Calculated properties

* tetragonal Ti<sub>2</sub>W (I4/mmm, No. 139), biaxial ε<sub>∥</sub> = +3%, (001) plane: r2SCAN lowest Γ-point phonon frequency excluding acoustic modes (imaginary reported as negative) 150.9 cm⁻¹
* Nd2AuZnSi2 (P-6m2), at 6 GPa: r2SCAN volume 21.0 A^3/atom
* trigonal Ir<sub>4</sub>S<sub>3</sub>OCl<sub>4</sub> (P3m1, No. 156): DD-PBE0 computed E<sub>g</sub> 2.24 eV
* HgZn4Se4Te (Imm2): AM05 electron band mass 0.05 m_e
* tetragonal SrRuSi<sub>3</sub> (I4mm, No. 107): PBEsol lowest Γ-point phonon frequency excluding acoustic modes (imaginary reported as negative) 142.0 cm⁻¹, ab-plane electron-phonon resistivity at 300 K 25.82 μΩ cm, ρ<sub>ph</sub>(300 K) along c 35.43 μΩ cm, electron-phonon coupling constant λ 0.467, 300 K electron mean free path 5.838 nm
* palmierite-type Ba<sub>3</sub>Nb<sub>2</sub>O<sub>8</sub>: SevenNet-0 (machine-learned potential) volume 18.2 A^3/atom; vs experimental value: volume = 17.29 Å³/atom (diffraction)
* orthorhombic In<sub>2</sub>Ga<sub>2</sub>As<sub>2</sub>PSb (Cmm2, No. 35): r2SCAN mean bond length at the As site for 4-fold coordination 2.569 Å
* orthorhombic TiIrRhPt (Pmmm, No. 47): r2SCAN formation energy -0.83 eV atom⁻¹
* hexagonal LaPt<sub>2</sub>Al<sub>3</sub> (P6/mmm, No. 191): PET-OMAD-S (machine-learned potential) volume 18.3 A^3/atom
* tetragonal Al<sub>7</sub>P<sub>2</sub>As<sub>2</sub>Sb<sub>3</sub> (I-4m2, No. 119): SCAN computed lowest direct band-gap energy E<sub>dir</sub> 1.134 eV
* orthorhombic ordered Ga<sub>0.75</sub>Al<sub>0.25</sub>P (Amm2, No. 38), lattice fixed to that of Ga<sub>3</sub>AlAs<sub>4</sub>: HSE06 computed lowest direct band-gap energy E<sub>dir</sub> 1.950 eV
* monoclinic SnGe<sub>4</sub>S<sub>2</sub>Te<sub>3</sub> (Cm, No. 8): r2SCAN (remark: without LO-TO splitting) maximum zone-center phonon frequency (no LO-TO splitting) 268 cm⁻¹
* Mg2BeS3 (Cc): r2SCAN total (electronic + ionic) dielectric constant 6.9
* tetragonal Hf<sub>3</sub>GeO<sub>8</sub> (I-42m, No. 121): HSE06 volume 10.8 A^3/atom
* orthorhombic VWMo<sub>2</sub>Si<sub>8</sub> (Pmmm, No. 47): PET-OMat-S (machine-learned potential) volume 13.4 A^3/atom
* orthorhombic ordered Hg<sub>0.25</sub>Mg<sub>0.75</sub>Te (Amm2, No. 38), -2% axial strain in the [001] direction: SevenNet-l3i5+D3(BJ) (machine-learned potential) volume 33.5 A^3/atom
* cubic NbIrCoAl (F-43m, No. 216): LDA DOS within ~0.2 eV of E<sub>F</sub> 0.760 states/eV per atom, mean Fermi speed 1.929 10⁵ m/s, spin polarisation in the vicinity of the Fermi level 4.38 %
* monoclinic iodine (P2/c, No. 13), +2% biaxial strain in (001), no Poisson relaxation: rVV10 computed E<sub>g</sub> 0.78 eV; vs experimental value: unstrained I2 (orthorhombic): band gap = 1.3 eV (approximate value)
* tetragonal ordered Zr<sub>0.5</sub>Hf<sub>0.5</sub>Ga<sub>3</sub> (P4/mmm, No. 123): PET-OMat-S (machine-learned potential) c<sub>44</sub> 34.89 GPa, Hill-averaged Poisson ratio 0.329, longitudinal sound speed in the polycrystalline material 4.108 km s⁻¹, transverse acoustic velocity v<sub>T</sub> in polycrystalline form 2.074 km s⁻¹, θ<sub>D</sub> from elastic constants 266.9 K
* SrCuBiF (P4/nmm): MS-PBEl DOS within ~0.2 eV of E<sub>F</sub> 0.188 states/eV per atom
* tetragonal ScTiPtGa (P4mm, No. 99): HSE12 DOS within ~0.2 eV of E<sub>F</sub> 0.261 states/eV per atom, mean Fermi speed 3.184 10⁵ m/s
* In5Zn (Cmmm): HSE06 DOS within ~0.2 eV of E<sub>F</sub> 0.407 states/eV per atom
* tetragonal Cs<sub>2</sub>HfBr<sub>5</sub>I (I4mm, No. 107): PBEsol volume 36.4 A^3/atom
* tetragonal Al<sub>2</sub>CS (P-4m2, No. 115), 4.5 GPa: r2SCAN cell parameter a 3.402 Å, cell length c 5.065 Å, mass density 2.777 g/cm3, nearest-neighbor distance averaged over all atoms 2.043 Å, shortest C–neighbor distance in the first coordination shell 1.952 Å, first-shell C bond distance (max.) 1.952 Å
* SrCaO2 (R-3m), -3% biaxial strain in the (11-20) plane: HSE06+BSE n<sub>BSE</sub>(589 nm) 2.034
* rhombohedral Rb<sub>3</sub>YBr<sub>6</sub> (R-3, No. 148): PBEsol bulk modulus B<sub>0</sub> 12 GPa
* orthorhombic Ga<sub>2</sub>Al<sub>2</sub>N<sub>3</sub>As (Cmm2, No. 35): r²SCAN0 computed lowest direct band-gap energy E<sub>dir</sub> 1.142 eV
* tetragonal Sc<sub>3</sub>Au<sub>2</sub>Pt (P4/mmm, No. 123): LDA DOS within ~0.2 eV of E<sub>F</sub> 0.743 states/eV per atom
* C15 Laves phase TaV<sub>2</sub>, biaxial ε<sub>∥</sub> = +0.8%, (111) plane: HSE06 lowest Γ-point phonon frequency excluding acoustic modes (imaginary reported as negative) 91.88 cm⁻¹
* Hf4RuCo (I422): LDA DOS within ~0.2 eV of E<sub>F</sub> 0.924 states/eV per atom
* Ti2TaAl3 (P-3m1): PBEsol formation energy -0.25 eV atom⁻¹
* AgZr3 (I4/mmm): HSE06 computed E<sub>g</sub> 0.00 eV